Calculated properties

| formula | space group | system | functional | remark | calculated smallest direct gap [eV] | measured |
|---|---|---|---|---|---|---|
| GaAl4Sb5 | R3m | (11-20) surface, 8.7 Å film | HSEsol | - | 1.751 | Al0.8Ga0.2Sb (alloy, F-43m): band gap = 1.49 eV (300 K, cast ingot, p-type 8.6e17 to 2.8e18 cm-3, optical) |
| trigonal SnSSe | #164 | 2D sheet, 2L | PBE0@PBE | - | 2.650 | - |
| α-quartz silicon(IV) oxide | #152 | (0001) facet, t_film = 5.5 Å | HSE06@PBE | - | 5.519 | bulk SiO2 (P42/mnm): optical gap = 8.75 eV (single crystal, 290 K, optical absorption threshold) |
| ZnP2 | P41212 | (001) surface, 9.2 Å film | PW91 | - | 1.693 | bulk ZnP2 (P41212): smallest direct gap = 2.46 eV (optical spectra) |
| calcium molybdenum oxide | - | (001) thin film, thickness t ≈ 8 Å | GGA-PBEsol | - | 3.349 | - |
| tetragonal hafnium germanate | #88 | (101) facet, t_film = 8.8 Å | r²SCAN | - | 4.066 | - |
| orthorhombic Cd2HgSTe2 | #44 | (010) facet, t_film = 4.5 Å | PBE0@PBE | - | 2.885 | - |
| rhombohedral InGa2Al2Sb5 | #160 | - | HSEsol | - | 0.595 | - |
| burnt lime | - | - | r²SCAN | - | 4.569 | smallest direct gap = 6.88 eV (NaCl type, single crystal, 2 K, direct gap at X point) |
| ScCuTe2 | P3m1 | (11-20) surface, 8.5 Å film | GGA-PBE | - | 1.046 | - |
| orthorhombic Ga4AlP5 | #44 | (100) facet, t_film = 5.8 Å | HSE06@PBE | - | 1.412 | - |
| rhombohedral SnCdTe2 | #166 | (11-20) facet, t_film = 8.7 Å | optB88-vdW | doubtful: the gap is so narrow that the bands may be crossed or inverted | 0.511 | - |